First-principles data

formula; space group; system; method; remark; theoretical least direct gap [eV]; expt.
SrAl2O4; P21; on the r2SCAN structure; LC-ωPBE; -; 11.54; optical gap = 6.5 eV (onset of fundamental absorption in VUV spectra)
Na2Ga2GeS6; #43; -; OFR2; -; 2.89; band gap = 3.29 eV (orthorhombic)
Li3NiCoMnO6; C2; -; revPBE; -; 0.97; -
Sr3Cu2Sc2O5S2; #139; on the r2SCAN structure; PBE0; -; 3.80; optical gap = 3.1 eV (at an unstated temperature)
K2CuIn3Se6; #15; on the r2SCAN+rVV10 structure; an optimally tuned hybrid with spin-orbit coupling; -; 2.47; -
TlTiO(PO4); #33; -; HSE06 hybrid DFT; -; 4.11; -
LiYF4; #88; on the r2SCAN structure; G0W0@r2SCAN, plus r2SCAN's shift by spin-orbit coupling; -; 12.52; band gap = 10.48 eV
CuAs2O4; P42/mbc; -; HSE06+D3; -; 3.84; -
antifluorite Mg2Si; -; -; HSE06 hybrid DFT; -; 2.56; smallest direct gap = 2.17 eV
CaAlSiN3; #9; on the r2SCAN structure; DD-RSH-CAM; -; 5.77; CaAlSiN3 (Cmc21): optical gap = 5.3 eV (powder, absorption edge, approximate, diffuse reflection)
Ca2Ge; #62; on the r2SCAN structure; B3LYP; -; 1.25; -
pyrite-type OsS2; Pa-3; -; HSE06+D3; -; 1.47; -
Tl4Ta2S11; P-1; on the r2SCAN+rVV10 structure; G0W0@r2SCAN, plus r2SCAN's shift by spin-orbit coupling; -; 2.45; -
hedenbergite (CaFeSi2O6); -; -; HSE06 hybrid DFT; -; 3.70; -
Zn3In2S6; #156; on the r2SCAN+rVV10 structure; HSE06 with spin-orbit coupling; -; 0.75; band gap = 2.8 eV (optical absorption)
olivine-type BeAl2O4; -; on the r2SCAN structure; QSGW; -; 11.34; band gap = 9.0 eV (approximate value)
K2CuNbS4; Fddd; on the r2SCAN+rVV10 structure; HSE06 with spin-orbit coupling; -; 3.20; -
Cs2ZnSn3Se8; #19; on the r2SCAN+rVV10 structure; G0W0@HSE06; -; 2.66; band gap = 2.12 eV (orthorhombic)
ZrS3; #11; -; r2SCANh; -; 2.09; smallest direct gap = 2.57 eV (ZrSe3 type, single crystal, E perpendicular to b, optical absorption)
Ag2WO4; Pnn2; -; HSE06 hybrid DFT; -; 3.33; optical gap = 3.22 eV (at an unstated temperature, on a commercial sample)
grossite (CaAl4O7); -; -; r2SCAN+rVV10; -; 4.72; -
c-BAs; -; on the r2SCAN structure; B3LYP; -; 4.57; smallest direct gap = 4.12 eV (zinc blende, 300 K, spectroscopic ellipsometry)
Ag3CuS2; #141; on the r2SCAN structure; HSE06 with spin-orbit coupling; -; 0.95; band gap = 1.05 eV (room-temperature tetragonal, powder, 300 K, diffuse reflectance)
perovskite NdScO3; -; -; vdW-DF-cx; 4f levels left out; 4.37; NdScO3 (Pnma): band gap = 5.52 eV (film, ellipsometry)